Simulation summary

Calculations on sodium lithium oxide (NaLiO) (space group P63/mmc) with SCAN yield an energy of formation of -1.69 eV per atom. Calculations on TaAs (space group I41md) with PET-OMAD-S (machine-learned potential) yield a bulk modulus of 179 GPa. With HSEsol, we obtain for AlB2N2P (space group P3m1) a computed band gap of 1.41 eV. With PBEsol, we obtain for TiGeC2 (space group P63mc) an energy of formation of 0.19 eV per atom. Calculations on Ni3Cu3Sb2 (space group P-4m2) with PBEsol yield a volume of 13.2 Å³ per atom. With PBEsol, we obtain for Al4Sb3P (space group P-43m) a volume of 26.9 Å³ per atom. Calculations on 2H-copper(I) gallium oxide (space group P63/mmc) with MACE-MPA-0 (machine-learned potential) yield a bulk modulus of 131 GPa. As measured, CuGaO2 (delafossite, R-3m) has a bulk modulus of 202 GPa (powder). Calculations on La2FeTiS6 (space group Fm-3m) with LDA yield an energy of formation of -1.57 eV per atom. Calculations on cubic perovskite BaCrO3 with PBEsol (remark: not the ground state) yield a net moment of 0.40 μB per atom. With PBE, we obtain for rock-salt lanthanum monoselenide (space group Fm-3m) an energy of formation of -2.00 eV per atom. As measured, LaSe (Fm-3m) has a formation enthalpy of -398.5 kJ/mol, or -2.065 eV/atom (298.15 K, derived from measured atomisation enthalpy, Knudsen effusion mass spectrometry). Calculations on Si6C5Ge (space group Cm) with PBE yield a volume of 11.9 Å³ per atom. Calculations on Sn3ZrS4Se4 (space group P-3m1) with HSE06@PBE yield a computed smallest direct gap of 1.754 eV. Calculations on Sn3Ge3N8 (space group R3) with HSE06@PBE yield a computed smallest direct gap of 1.829 eV. With r2SCAN+rVV10, we obtain for zinc cadmium lead oxide (ZnCdPb2O4) (space group I4mm) a volume of 17.2 Å³ per atom. Calculations on Nb2WMo intermetallic (space group Pmm2) (at 16 GPa) with r2SCAN yield a density of states within about 0.2 eV of the Fermi level of 0.541 states/eV per atom. Calculations on AuAg intermetallic (space group Pm) with MACE-MPA-0 (machine-learned potential) yield an energy of formation of -0.04 eV per atom. As measured, Ag0.5Au0.5 (alloy, Fm-3m) has a formation enthalpy of -0.95 kcal/mol (solid solution). Calculations on CdCePd intermetallic (space group P-62m) (on the lattice of MgCePd) with PBEsol yield a mean distance to the nearest neighbour of 2.869 Å and a mean distance from the Cd site to its 12 nearest neighbours of 3.135 Å. Calculations on a two-dimensional structure of antimony(III) sulfide (+2% uniaxial strain in its plane, at right angles to a shortest lattice vector) with HSE06 yield an ionization potential of 5.75 eV. With GW (G0W0@PBE), we obtain for MgO (space group Fm-3m) a computed band gap of 6.90 eV. In the lab, MgO (Fm-3m) shows a band gap of 8.0 eV (NaCl type). Calculations on CdZn3S3Se (space group P3m1) with PET-OMat-S (machine-learned potential) yield a bulk modulus of 61 GPa. With PBE, we obtain for a two-dimensional structure of cobalt niobium sulfide (CoNbS4) (+0.5% uniaxial strain along a shortest lattice vector) an electron affinity of 5.24 eV. Calculations on Ga2AsBi (space group P3m1) (+1% uniaxial strain along [1-100]) with PBE yield a volume of 28.6 Å³ per atom. With PBEsol, we obtain for a two-dimensional structure of tin platinum selenide (SnPt3Se8) a mean electron mass of 0.43 electron masses. Calculations on lithium silver fluoride (LiAgF2) (space group R-3m) (-2% uniaxial strain along [1-100]) with PBE (remark: doubtful) yield a hole mass (harmonic mean over directions) of 1.117 m_e. Calculations on PtMoS4 (space group P2/m) (at 0.5 GPa) with rev-vdW-DF2 yield a lattice constant a of 5.192 Å, a lattice constant b of 3.399 Å, a lattice constant c of 6.234 Å, a density of 6.330 g/cm³, a mean distance to the nearest neighbour of 2.413 Å and a shortest distance from Mo to its first shell of neighbours of 2.404 Å. With r2SCAN+rVV10, we obtain for sodium vanadium oxide (NaV2O5) (space group Cmcm) (remark: doubtful: it includes the strain energy of another functional's geometry) an energy of formation of -2.54 eV per atom. With PBE, we obtain for PtNiAl3 intermetallic (space group P3m1) (+1.6% uniaxial strain along [1-100], other dimensions held) a density of states within about 0.2 eV of the Fermi level of 0.221 states/eV per atom, an energy relative to the unstrained cell of 2.639 meV/atom and a uniaxial stress, positive in tension of 3.483 GPa. Calculations on molybdenum oxide (Mo4O5) (space group I4/m) with LDA (remark: doubtful: it includes the strain energy of another functional's geometry) yield an energy of formation of -1.34 eV per atom. With PBEsol, we obtain for Ti2TaNbCo8 intermetallic (space group R3m) a volume of 12.0 Å³ per atom. Calculations on kesterite copper zinc tin selenide (space group I-4) (-1% uniaxial strain along [110]) with PBEsol yield a volume of 22.6 Å³ per atom. As measured, unstrained Cu2ZnSnSe4 (I-42m) has a volume of 22.93 Å³/atom (diffraction). Calculations on TaNbCo4 intermetallic (space group P-6m2) (no spin) with PBE yield a density of states within about 0.4 eV of the Fermi level of 1.517 states/eV per atom and an energy relative to the ferromagnetic start of 2.20 meV per Co atom. Calculations on 2H-tungsten disulphide with LDA yield a lowest optical phonon at the zone centre (negative if imaginary) of 31.40 cm⁻¹.